monoclinic Mg<sub>2</sub>SnGeO<sub>6</sub> in Cm
functional: PBEsol
calculated band gap: 0.4 eV

Ga3PAsSb in P3m1, (11-20) surface, 8.1 Å film
functional: BLYP
calculated band gap: 1.0 eV

TaNbB2 in Amm2, (010) surface, 4.9 Å film
functional: LDA
calculated band gap: 0.0 eV

rhombohedral Al1 As2 Au1 Li2 in R3m, (11$\bar{2}$0) surface, 8.5 Å film
functional: RPBE
calculated band gap: 0.7 eV

monoclinic Ca<sub>2</sub>Ti<sub>3</sub>O<sub>8</sub> in C2/m
functional: HSE06
calculated band gap: 4.4 eV

tetragonal Sr<sub>2</sub>TiSnO<sub>6</sub> in P4/mmm
functional: PBE0
calculated band gap: 4.9 eV

PdPtHgTe3 in C2/m
functional: WC
calculated band gap: 0.0 eV

NaCl-type GaN
functional: HSE06@PBE
calculated band gap: 1.6 eV
experiment: GaN (hexagonal, P63mc): band gap 3.4 eV

3R-MoS<sub>2</sub>, 2D sheet, layer count 2
functional: vdW-DF2
calculated band gap: 0.9 eV

FeCu4Al5 in C2/m, (010) surface, 4.0 Å film
functional: PBEsol
calculated band gap: 0.0 eV

wurtzite-derived MgGeN<sub>2</sub>
functional: LAK
calculated band gap: 3.5 eV
experiment: MgGeN2 (Pna21): band gap 4.28 eV (film, optical transmittance)

NbSi<sub>2</sub>, (0001) surface slab, ~9 Å thick, outermost Nb replaced by Ta
functional: r²SCAN
calculated band gap: 0.0 eV

orthorhombic HfMo<sub>2</sub>Si<sub>6</sub> in C222
functional: PBEsol
calculated band gap: 0.0 eV

rutile (TiO<sub>2</sub>), (110) facet, 6.5 Å slab
functional: PBE0+D3(BJ)-ATM
calculated band gap: 4.8 eV
experiment: bulk TiO2 (rutile, P42/mnm): band gap 3.03 eV (bulk)

InGaSe2 in Cm, sheet, 1 layer
functional: PBE+D3(BJ)
calculated band gap: 1.8 eV

cubic ZnRh<sub>2</sub>O<sub>4</sub> in Fd-3m
functional: HSE06
remark: doubtful: the step to a band edge, which was taken from another method's bands, may not hold here
calculated band gap: 2.9 eV
experiment: band gap 2.1 eV (normal spinel, approximate; ligand-field gap)

hexagonal TiSiC<sub>2</sub> in P6<sub>3</sub>mc
functional: HSE06
calculated band gap: 1.9 eV

orthorhombic Ru<sub>3</sub>Al(010) slab in Immm, 6.5 Å slab
functional: PBEsol
calculated band gap: 0.0 eV

BaSi2 in P6/mmm
functional: PBEsol
calculated band gap: 0.0 eV
experiment: BaSi2 (orthorhombic, BaSi2 type, Pnma): band gap 1.3 eV (300 K, indirect; one of two listed values)

monoclinic In<sub>2</sub>GaSe<sub>2</sub>S in Cm
functional: PBE+D3(BJ)
calculated band gap: 0.4 eV

YScInN3 in I4mm, (110) surface, 7.0 Å film
functional: PBE
calculated band gap: 0.9 eV

rock-salt PbTe
functional: LDA
calculated band gap: 0.7 eV
experiment: band gap 0.3 eV (298 K)

tetragonal Hf<sub>2</sub>ZrTiO<sub>8</sub> in P-42m
functional: B3LYP
calculated band gap: 5.3 eV

monoclinic ordered GeS<sub>0.5</sub>Te<sub>0.5</sub> in Cm
functional: HSE03
calculated band gap: 0.8 eV